First-principles data

[DFT-PBE] hexagonal In₂GaAlS₆ in P6̄m2, at p = 1.5 GPa: volume = 21.0 Å³/atom
[DFT-PBE] tetragonal zirconium oxide, at p = 4 GPa: volume = 11.3 Å³/atom; vs observed: ZrO2 (P42/nmc) at ambient pressure: volume = 11.13 Å³/atom (diffraction)
[PBE+D3(BJ)] rhombohedral In₅Sb₄Bi in R3m, +0.8% (0001) biaxial strain: volume = 36.4 Å³/atom
[DFT-PBE] orthorhombic ZnInAlO₄ in Imma: volume = 11.5 Å³/atom
[DFT-r2SCAN] cubic zirconium disulphide (ZrS₂) in Fm3̄m: volume = 20.4 Å³/atom
[GFN1-xTB (tight binding)] hexagonal MoSSe in P6̄m2, P6̄m2 configuration, 35% heteroatomic pairs (remark: doubtful: it relaxed to a cell whose proportions differ from the given one's by over 8%): volume = 19.0 Å³/atom
[DFT-PBEsol] hexagonal close-packed metallic rhodium: volume = 13.5 Å³/atom; vs observed: Rh (Fm-3m): volume = 13.75 Å³/atom (diffraction)
[MACE-MPA-0+D3(BJ) (machine-learned potential)] ScTaO4 in Cmc21, at 6 GPa: volume = 12.2 Å³/atom
[DFT-PBEsol] monoclinic Cd₃ZnS₂Se₂ in Pm, -2.4% (001) biaxial strain: volume = 24.3 Å³/atom
[PBE+D3(BJ)] KLiTe2 in P63/mmc, at 2 GPa: volume = 30.6 Å³/atom
[DFT-PBEsol] monoclinic MgZnO₂ in Cm: volume = 11.8 Å³/atom
[MACE-MPA-0 (machine-learned potential)] rhombohedral InCrO₃ in R3c, +2% (101̄0) biaxial strain: volume = 11.8 Å³/atom
[PET-OMat-S (machine-learned potential)] monoclinic LaLuY₂O₆ in Pm: volume = 14.2 Å³/atom
[MACE-MPA-0 (machine-learned potential)] Co2NiSi6 in P-3m1: volume = 13.1 Å³/atom
[DFT-PBEsol] monoclinic PtNi₄Zn₅ in C2/m, uniaxial strain ∥ [100]: +1.5%: volume = 12.1 Å³/atom
[GFN1-xTB (tight binding)] trigonal Mo₄S₅Se₃ in P3m1, -2% (0001) biaxial strain (remark: doubtful: it relaxed to a cell whose proportions differ from the given one's by over 8%): volume = 18.1 Å³/atom